Simulation summary

CuSnO₂ in P4mm, biaxial ε_∥ = -3.6%, (001) plane by PBE+D3(BJ) (remark: doubtful) => unit-cell parameter c 4.460 angstrom, ρ_calc 5.851 g/cm^3, lattice strain Δd/d_0 of the (001) planes 5.162 %
Ti2Ag in I4/mmm, at 1.5 GPa by DFT-PBEsol (remark: doubtful) => unit-cell parameter c 11.85 angstrom [expt.: Ti2Ag (MoSi2 type (C11b), I4/mmm) at ambient pressure: c = 11.85 Å]
Hg₂GeSe₄ in I4̄, biaxial ε_∥ = +0.5%, (100) plane by DFT (r2SCAN) => unit-cell parameter c 11.54 angstrom, ρ_calc 6.846 g/cm^3, mean nearest-neighbor separation 2.472 angstrom, smallest first-neighbour distance of germanium 2.382 angstrom, longest Ge–neighbour distance in the first coordination sphere 2.382 angstrom, lattice strain Δd/d_0 of the (100) planes -0.559 % [expt.: unstrained Hg2GeSe4 (low-temperature tetragonal, I-4): density = 7.223 g/cm³ (298 K, calculated from lattice parameters, X-ray); unstrained Hg2GeSe4 (tetragonal, low-temperature modification, I-4): c = 11.32 Å]
LaAgSb₂ in P4/nmm, biaxial ε_∥ = -1.2%, (100) plane by DFT (r2SCAN) => unit-cell parameter c 10.93 angstrom, ρ_calc 7.703 g/cm^3, mean nearest-neighbor separation 3.025 angstrom, smallest first-neighbour distance of antimony 2.859 angstrom, longest Sb–neighbour distance in the first coordination sphere 3.421 angstrom, lattice strain Δd/d_0 of the (100) planes 0.895 % [expt.: unstrained LaAgSb2 (tetragonal layered, P4/nmm): a = 4.394, c = 10.868 Å (single crystal, 240 K, single-crystal X-ray diffraction)]